Experimentally, Si (phase not stated) at ambient pressure has a band gap of 1.12 eV (298 K, indirect, bulk). According to EV93, Si (#12) (under 0.5 GPa) has a calculated band gap of 0.57 eV.

According to r²SCAN, the indium aluminum nitride In2AlN3 (#119) has a calculated band gap of 0.87 eV.

At the MACE-MPA-0 (machine-learned potential) level, Hf2W intermetallic (#139) shows a lowest optical phonon at the zone centre (negative if imaginary) of 81.41 cm⁻¹.

At the SevenNet-l3i5 (machine-learned potential) level, MgZrIrNi intermetallic (#216) (remark: without LO-TO splitting) shows a highest zone-center phonon of 256 cm⁻¹.

At the PET-OMAD-S (machine-learned potential) level, the lanthanum yttrium indium nitride LaY2InN (#123) shows a volume of 23.3 Å³ per atom.

According to r²SCAN, the lead silicide PbSi7 (#146) has a volume of 20.1 Å³ per atom.

According to r²SCAN, the potassium lanthanum sulfide KLaS2 (#166) (uniaxial strain ε = +1.5% along [1-100]) has a lowest optical phonon at the zone centre (negative if imaginary) of 93.59 cm⁻¹, a mean electronic relative permittivity of 4.342 and a long-wavelength refractive index (mean over directions) of 2.084.

In the lab, ZnTe (F-43m) at ambient pressure shows a band gap of 2.26 eV. At the r²SCAN level, the zinc telluride ZnTe (#186) (under 4 GPa) shows a calculated smallest direct gap of 2.157 eV.

According to HSE, the titanium zirconium lead selenide TiZrPbSe6 (#146) has a calculated band gap of 0.00 eV.

At the TM level, hcp Au (#194) shows a density of states within about 0.2 eV of the Fermi level of 0.295 states/eV per atom.

According to HSE03, NbVAu2 intermetallic (#123) (remark: without LO-TO splitting) has a highest zone-center phonon of 194 cm⁻¹.

At the r²SCAN level, Ca2GaSbO6 (I4/m) shows a formation energy of -2.45 eV per atom.

According to r²SCAN, Rb2CaThO4 (P2/m) (+2.4% biaxial strain in the (010) plane) has a static dielectric constant of 15.1.

According to LDA, MgGa2SiN4 (#121) (remark: doubtful: it includes the strain energy of another functional's geometry) has a formation energy of -1.07 eV per atom.

At the HSE level, Hf2Ti2CN3 (Pmmm) (on the lattice of Hf2Zr2CN3) shows a density of states within about 0.2 eV of the Fermi level of 0.318 states/eV per atom.

At the GGA-PBEsol level, Zr2Nb2CN (#156) shows a density of states within about 0.2 eV of the Fermi level of 0.671 states/eV per atom, a shear modulus (Hill average) of 60.38 GPa, a Young's modulus (Hill average) of 163.4 GPa, an elastic constant C11 of 345.3 GPa, an elastic constant C12 of 116.7 GPa and an elastic constant C13 of 104.9 GPa.